r²SCAN+rVV10 run on CdI2-type rhodium ditelluride finished: σ_abs/V for a small spherical nanoparticle in water at λ = 400–700 nm = 15 μm²/μm³, σ_abs/V for a small spherical nanoparticle in water at λ = 700–1350 nm = 6.3 μm²/μm³
r²SCAN run on MnPd5Pt2 (space group Pbam) finished: average QTAIM atomic volume of Mn = 10.2 Å^3, average QTAIM atomic volume of Pd = 14.8 Å^3, average QTAIM atomic volume of Pt = 17.5 Å^3
r²SCAN+rVV10 run on K2RhBr2Cl4 (space group I4/mmm) finished: net magnetization = 0.1 μB per atom
r²SCAN run on AgAuSe2 (space group P21/c) finished: density of states at the Fermi energy = 0.23 per eV per atom
r²SCAN+rVV10 shifted to the HSE06 gap run on C10H11BrO2 (space group P21) finished: direct absorption onset at α = 1 μm⁻¹ = 4.27 eV, calculated E_onset − Eg = 0.14 eV, direct absorption onset at α = 10 μm⁻¹ = 4.35 eV, absorption coefficient at 589 nm from direct transitions = 0.00 per μm, limiting efficiency of a 0.5-micrometre-thick solar cell based on the direct absorption spectrum = 0.0 %
r²SCAN+U+rVV10 run on Cs2MgCrBr6 (space group C2/m) finished: valence band edge splitting ΔEv between spin channels = 1.51 eV, CBM offset between the two spin channels = 1.99 eV
r²SCAN run on TaNbMn (space group I4mm) finished: V/N = 16 Å³ per atom
r²SCAN run on Na6ZnSi2 (space group C2/m) finished: V/N = 24 Å³ per atom
HSE run on Ba2V2O7 (space group P-1) finished: calculated bandgap energy = 5.2 eV; vs observed: band gap = 3.09 eV (powder, UV-visible absorption edge)
r²SCAN run on SrAu6Ge2 (space group P4/mmm) finished: N_4d(EF) of Sr in states/(eV·Sr atom) = 0.28, N_5d(EF) of Au in states/(eV·Au atom) = 0.087, N_4s(EF) of Ge in states/(eV·Ge atom) = 0.078, N_4p(EF) of Ge in states/(eV·Ge atom) = 0.31
r²SCAN run on Nb5Se2S2 (space group C2/m) finished: (ρλ)_max (worst transport axis) = 27.0 ×10⁻¹⁶ Ω m²
r²SCAN run on AgAu8Ga6 (space group R-3) finished: hyperbolic bandwidth = 0.00 eV, absorptive part ε2 of the interband dielectric function averaged from 800 to 2500 nm = 47